Simulation summary

CdZn₂Se₃ (space group P3m1) by PBE => computed smallest direct gap 0.685 eV
KNbS₃ (space group R3m) by PBE => static εr 27.1
B2 LuAg by PET-MAD-S 1.6 (machine-learned potential) => volume 21.8 Å³ per atom
CdMnSeTe (space group Cm), uniaxial strain ε = -1.5% along [100] by PBEsol => highest spin magnetic moment among all atomic sites 3.936 μB, E(ε) − E(0) 0.710 meV per atom, tension-positive uniaxial stress -0.510 GPa
NaFeAs (space group P4/nmm) by WC (remark: doubtful; without LO-TO splitting) => top zone-centre optical mode 306 1/cm [measured: highest zone-centre phonon 281 cm⁻¹ (single crystal, polarised Raman scattering)]
LiNiF4 (space group Cmmm) by SevenNet-0 (machine-learned potential) => lowest zone-centre optic mode frequency (negative when imaginary) 44.67 1/cm
ordered Ga₀.₅Al₀.₅N (space group I4₁/amd), pressure: 9 GPa by PBE => unit-cell parameter a 4.122 Å, unit cell dimension c 8.270 Å, crystallographic density Dx 5.896 g/cm3, average distance from each atom to its closest neighbor 2.025 Å, avg. NN distance at the Ga site (6 neighbors) 2.082 Å
Ba₂SnTiO₆ (space group P4/mmm), (001)-plane biaxial strain: +1.6% by PET-OMAD-S (machine-learned potential) => E(ε) − E(0) 6.416 meV per atom, average in-plane stress (tensile positive) 4.692 GPa
CoPd₃Ge₂Si₂ (space group Pm) by PBEsol => volume 14.4 Å³ per atom
TaNbC (space group P3̄m1), (112̄0)-plane biaxial strain: -1.5% by PBE => average in-plane stress (tensile positive) -7.515 GPa
SrIn₂HfO₆ (space group R32), pressure: 12 GPa by HSE06@PBE => computed band gap 4.16 eV
Mg₆MnCoO₈ (space group P4/mmm) by PBE+U => unit-cell parameter a 4.295 Å, unit cell dimension c 8.572 Å
SnSi₅Ge₅C (space group Cm) by GFN1-xTB (tight binding) => volume 21.4 Å³ per atom
Ca₂In₂O₅ (space group Ima2), (001)-plane biaxial strain: +1% by PBE => unit-cell parameter a 15.38 Å, b-axis length 5.992 Å, unit cell dimension c 5.784 Å, crystallographic density Dx 4.857 g/cm3, average distance from each atom to its closest neighbor 2.154 Å, minimum first-shell distance around In 2.059 Å
NaCsGeBr₆ (space group F4̄3m) by PBEsol (remark: doubtful) => isotropic Poisson ratio (VRH) 0.330, transverse acoustic velocity vT in polycrystalline form 1.197 km s⁻¹, Debye temperature from elastic constants 121.8 K
MgCuP (space group Pnma), (100)-plane biaxial strain: +1% by PBE+D3 (remark: doubtful: the gap is so narrow that the bands may be crossed or inverted) => computed band gap 0.08 eV